Calculated properties

Pb3ZrSn2O9 in P4/mmm
functional: SevenNet-l3i5 (machine-learned potential)
remark: without LO-TO splitting
highest zone-center phonon frequency: 706 cm-1

Hf3ZrO8 in P-42m, -0.5% biaxial strain in the (001) plane
functional: GGA-PBEsol
remark: doubtful
shortest distance from O to its first shell of neighbours: 2.044 Å

Hf2MoSi6 in I4/mmm
functional: GGA-PBEsol
volume: 14.9 Å³/atom

InSe, sheet, +2.4% biaxial strain in its plane
functional: GGA-PBE
electron affinity: 4.78 eV

CuAlO2 in P3m1
functional: SevenNet-0 (machine-learned potential)
shear modulus (Hill average): 24.95 GPa
Young's modulus (Hill average): 69.93 GPa
elastic constant C11: 185.1 GPa
elastic constant C12: 107.7 GPa
elastic constant C13: 86.84 GPa
elastic constant C33: 145.8 GPa

Au3Ag2Cu2In2 in P3m1
functional: MACE-MPA-0 (machine-learned potential)
volume: 17.5 Å³/atom

W2MoReS8 in P3m1, [11-20] axis strained uniaxially by +1.2%
functional: PBE+D3(BJ)
lattice constant a: 3.154 Å
lattice constant c: 23.99 Å
density: 7.234 g/cm³
mean distance to the nearest neighbour: 2.399 Å
shortest distance from W to its first shell of neighbours: 2.404 Å
longest distance from W to its first shell of neighbours: 2.414 Å

ErFe3Mn3Sn6 in P6mm
functional: GGA-PBE
formation energy: -0.10 eV/atom

D03 Fe3Ga, NSP calculation
functional: GGA-PBEsol
density of states within about 0.4 eV of the Fermi level: 2.014 states/eV per atom
energy relative to the ferromagnetic start: 327.8 meV per Fe atom

WP in P-6m2
functional: SCAN
density of states within about 0.2 eV of the Fermi level: 0.345 states/eV per atom
mean Fermi velocity: 7.305 10⁵ m/s

SrAs2O6 in P-31m
functional: MACE-MPA-0 (machine-learned potential)
shear modulus (Hill average): 56.20 GPa
Young's modulus (Hill average): 144.1 GPa
elastic constant C11: 260.1 GPa
elastic constant C12: 107.8 GPa
elastic constant C13: 46.91 GPa
elastic constant C33: 139.1 GPa

LiInTe2 in P3m1, ε_biax = +0.75% in the (0001) plane
functional: LAK
volume: 35.2 Å³/atom

ordered Sn0.5Ge0.5O in Cmc21, P = 3 GPa
functional: rev-vdW-DF2
longest distance from Sn to its first shell of neighbours: 2.426 Å
change in volume: -8.096 %

wurtzite GaN
functional: r²SCAN
volume: 11.7 Å³/atom
lab value: volume = 11.52 Å³/atom (diffraction)

Mg2Pb in Fm-3m
functional: r²SCAN
bulk modulus: 41 GPa
lab value: bulk modulus = 38.6 GPa

Ag3Bi2PS6 in P-3m1
functional: MACE-MPA-0 (machine-learned potential)
formation energy: -0.09 eV/atom

Cd2ZnSe3 in I-4m2
functional: Stillinger-Weber (force field)
volume: 25.9 Å³/atom

InB3N2P2 in P3m1
functional: r²SCAN
density of states within about 0.2 eV of the Fermi level: 0.273 states/eV per atom

cubic AgTaO3, using the KTaO3 cell parameters
functional: HSE06@PBE
calculated smallest direct gap: 4.122 eV

InBSb2 in R3m
functional: DFT-LDA
remark: without LO-TO splitting
highest zone-center phonon frequency: 531 cm-1

Sr2HfTiO6 in P4/mmm
functional: GGA-PBEsol
remark: doubtful
hole mass (harmonic mean over directions): 1.210 m_e

TaNbO5 in P2/m, [010], [100] shear strain component = +2.25%
functional: GGA-PBEsol
remark: doubtful
hole mass (harmonic mean over directions): 2.023 m_e

BaCdBiF in P4/nmm, +2% uniaxial strain along [001], other dimensions held
functional: r²SCAN
calculated smallest direct gap: 0.532 eV

Al2B2N3As in Pmm2
functional: rev-vdW-DF2
density: 3.278 g/cm³
mean distance to the nearest neighbour: 1.643 Å
lattice constant a: 2.762 Å
lattice constant c: 5.830 Å
mean distance from the As site to its first shell of neighbours: 1.904 Å